Simulation summary

Experimentally, ClK (Fm-3m) has a volume of 31.15 Å³/atom (diffraction). PET-MAD-S 1.6+D3(BJ) (machine-learned potential) predicts that sylvite (ClK) has a volume of 30.3 Å³ per atom.